Q: What does HSE06 give for Ag2AsCuO4 [P1, #1]?
A: The ε∞ is 4.58, the index of refraction is 2.14, the birefringence is 0.086, the sub-bandgap reflectance is 0.132 and the electronic polarizability is 14.0 Å³ per formula unit.

Task: estimate the HSE06 result for CuO8V3 [Cm, #8].
Answer: ε∞ 10.1, index of refraction 3.18, birefringence 2.075, sub-bandgap reflectance 0.271 and electronic polarizability 26.5 Å³ per formula unit

Task: estimate the HSE06 result for F7SiY [P21, #4].
Answer: ε∞ 2.06, index of refraction 1.43, birefringence 0.010, sub-bandgap reflectance 0.032 and electronic polarizability 6.91 Å³ per formula unit

Q: What does r2SCAN give for F15InZr3 [R-3c, #167]?
A: The ε∞ is 2.63, the ionic dielectric constant ε_ion is 7.00, the index of refraction is 1.62, the birefringence is 0.000, the sub-bandgap reflectance is 0.056 and the electronic polarizability is 19.8 Å³ per formula unit.

Q: What does r2SCAN and r2SCAN+rVV10 give for osmium trioxide difluoride [P21/c, #14]?
A: The ε∞ is 3.26, the ionic dielectric constant ε_ion is 3.34, the index of refraction is 1.81, the birefringence is 0.136, the sub-bandgap reflectance is 0.082 and the electronic polarizability is 7.82 Å³ per formula unit.

Q: What does r2SCAN and r2SCAN+rVV10 give for LiInSe2 [Pna21]?
A: The ε∞ is 5.31, the ionic dielectric constant ε_ion is 2.78, the index of refraction is 2.30, the birefringence is 0.044, the sub-bandgap reflectance is 0.156 and the electronic polarizability is 14.6 Å³ per formula unit.
In the lab, it shows a refractive index of 2.5228 (single crystal, at 500 nm, least principal value, as-grown crystal, n_X).

Task: estimate the HSE06 result for Bi3BrO4 [Pnna, #52].
Answer: ε∞ 4.97, index of refraction 2.23, birefringence 0.051, sub-bandgap reflectance 0.145 and electronic polarizability 21.6 Å³ per formula unit

Q: What does HSE06 give for SrPdCr2O8 [P-3]?
A: The ε∞ is 4.44, the index of refraction is 2.11, the birefringence is 0.187, the sub-bandgap reflectance is 0.127 and the electronic polarizability is 22.2 Å³ per formula unit.

Task: estimate the HSE06 result for BaMoO3 [Cm, #8].
Answer: ε∞ 8.10, index of refraction 2.85, birefringence 0.794, sub-bandgap reflectance 0.230 and electronic polarizability 12.2 Å³ per formula unit

Task: estimate the r2SCAN result for Ge4SSe3 [Pmn21, #31] (remark: has imaginary modes).
Answer: ε∞ 21.0, index of refraction 4.58, birefringence 1.032, sub-bandgap reflectance 0.412, electronic polarizability 38.3 Å³ per formula unit and ωLO,max 256 cm-1

Q: What does r2SCAN and r2SCAN+rVV10 give for C4H14F5N2Sc [Ibam, #72]?
A: The ε∞ is 2.30, the ionic dielectric constant ε_ion is 3.66, the index of refraction is 1.52, the birefringence is 0.018, the sub-bandgap reflectance is 0.042 and the electronic polarizability is 15.3 Å³ per formula unit.

Q: What does HSE06 give for CrP3O9 [C2/c]?
A: The ε∞ is 2.73, the index of refraction is 1.65, the birefringence is 0.020, the sub-bandgap reflectance is 0.060 and the electronic polarizability is 13.9 Å³ per formula unit.

Task: estimate the HSE06 result for O6Sn3W [C2/c, #15].
Answer: ε∞ 5.36, index of refraction 2.31, birefringence 0.123, sub-bandgap reflectance 0.157 and electronic polarizability 23.0 Å³ per formula unit

Task: estimate the r2SCAN+U and HSE06 result for CaFeO6Si2 hedenbergite.
Answer: ε∞ 3.00, ionic dielectric constant ε_ion 6.07, index of refraction 1.73, birefringence 0.029, sub-bandgap reflectance 0.072 and electronic polarizability 10.8 Å³ per formula unit
Experiment gives it a refractive index of 1.74 (hedenbergite, at 589 nm, mean refractive index) and a size of the birefringence of 0.025 (hedenbergite, single crystal, at 589 nm, natural mineral, gamma minus alpha).

Task: estimate the HSE06 result for Rb4CdBr6 [R-3c].
Answer: ε∞ 2.80, index of refraction 1.67, birefringence 0.001, sub-bandgap reflectance 0.064 and electronic polarizability 35.0 Å³ per formula unit

Q: What does r2SCAN give for Cu3FS3Te [R3m, #160]?
A: The ε∞ is 9.61, the ionic dielectric constant ε_ion is 4.83, the index of refraction is 3.10, the birefringence is 0.661, the sub-bandgap reflectance is 0.262 and the electronic polarizability is 26.2 Å³ per formula unit.

Task: estimate the HSE06 result for CuO2Pr [R-3m, #166].
Answer: ε∞ 4.06, index of refraction 2.02, birefringence 0.132, sub-bandgap reflectance 0.114 and electronic polarizability 8.54 Å³ per formula unit

Task: estimate the HSE06 result for MnSeTe4Zn4 [I-4, #82].
Answer: ε∞ 6.89, index of refraction 2.63, birefringence 0.001, sub-bandgap reflectance 0.201 and electronic polarizability 43.4 Å³ per formula unit

Task: estimate the r2SCAN and r2SCAN+rVV10 result for AlBi2BrCl4Se2 [P-1, #2].
Answer: ε∞ 5.63, ionic dielectric constant ε_ion 11.7, index of refraction 2.37, birefringence 0.546, sub-bandgap reflectance 0.166 and electronic polarizability 40.1 Å³ per formula unit

Q: What does HSE06 give for calcium sulfite hemihydrate (Ca2(SO3)2·H2O)?
A: The ε∞ is 2.59, the index of refraction is 1.61, the birefringence is 0.034, the sub-bandgap reflectance is 0.054 and the electronic polarizability is 13.9 Å³ per formula unit.

Q: What does HSE06 give for Mg2NiO4 [Imma, #74]?
A: The ε∞ is 4.93, the index of refraction is 2.22, the birefringence is 0.645, the sub-bandgap reflectance is 0.144 and the electronic polarizability is 9.50 Å³ per formula unit.

Q: What does r2SCAN+U and HSE06 give for Ba4Mn2O7 [Cmce, #64]?
A: The ε∞ is 4.37, the ionic dielectric constant ε_ion is 11.1, the index of refraction is 2.09, the birefringence is 0.016, the sub-bandgap reflectance is 0.125 and the electronic polarizability is 26.8 Å³ per formula unit.

Task: estimate the r2SCAN and r2SCAN+rVV10 result for Ba2F2Te [I4/mmm, #139].
Answer: ε∞ 4.17, ionic dielectric constant ε_ion 6.81, index of refraction 2.04, birefringence 0.199, sub-bandgap reflectance 0.117 and electronic polarizability 16.2 Å³ per formula unit

Q: What does r2SCAN and r2SCAN+rVV10 give for Ca5Sr3Te8 [R-3m, #166]?
A: The ε∞ is 5.72, the ionic dielectric constant ε_ion is 5.24, the index of refraction is 2.39, the birefringence is 0.002, the sub-bandgap reflectance is 0.168 and the electronic polarizability is 79.0 Å³ per formula unit.

Task: estimate the r2SCAN result for P2SrZn2 [P-3m1, #164].
Answer: ε∞ 9.52, ionic dielectric constant ε_ion 7.41, index of refraction 3.09, birefringence 0.097, sub-bandgap reflectance 0.261 and electronic polarizability 18.1 Å³ per formula unit

Task: estimate the r2SCAN+rVV10 and HSE06 result for Cs2IrOCl5 [Cmcm].
Answer: ε∞ 3.16, ionic dielectric constant ε_ion 2.86, index of refraction 1.78, birefringence 0.047, sub-bandgap reflectance 0.078 and electronic polarizability 24.6 Å³ per formula unit

Q: What does r2SCAN and HSE06 give for CaRuO4 [Pbcn]?
A: The ε∞ is 4.58, the ionic dielectric constant ε_ion is 26.4, the index of refraction is 2.14, the birefringence is 0.294, the sub-bandgap reflectance is 0.132 and the electronic polarizability is 10.3 Å³ per formula unit.

Q: What does r2SCAN give for Ba2ScSbO6 [Fm-3m]?
A: The ε∞ is 4.20, the ionic dielectric constant ε_ion is 16.0, the index of refraction is 2.05, the birefringence is 0.000, the sub-bandgap reflectance is 0.118 and the electronic polarizability is 17.1 Å³ per formula unit.

Q: What does HSE06 give for SrAgAs [P63/mmc]?
A: The ε∞ is 12.1, the index of refraction is 3.48, the birefringence is 0.843, the sub-bandgap reflectance is 0.306 and the electronic polarizability is 14.0 Å³ per formula unit.

Q: What does HSE06 give for Cd2SSe [P3m1, #156]?
A: The ε∞ is 5.53, the index of refraction is 2.35, the birefringence is 0.014, the sub-bandgap reflectance is 0.163 and the electronic polarizability is 15.3 Å³ per formula unit.
In the lab, Cd2SSe (alloy, P63mc) shows a refractive index of 2.35 (film, transmission).

Q: What does r2SCAN and PBEsol+U give for CrLa2S6Sc [P21/c, #14]?
A: The ε∞ is 9.59, the ionic dielectric constant ε_ion is 12.4, the index of refraction is 3.10, the birefringence is 0.136, the sub-bandgap reflectance is 0.262 and the electronic polarizability is 38.3 Å³ per formula unit.

Task: estimate the r2SCAN and r2SCAN+rVV10 result for Ba2CdSe3 [Pnma, #62].
Answer: ε∞ 5.61, ionic dielectric constant ε_ion 6.80, index of refraction 2.37, birefringence 0.039, sub-bandgap reflectance 0.165 and electronic polarizability 26.9 Å³ per formula unit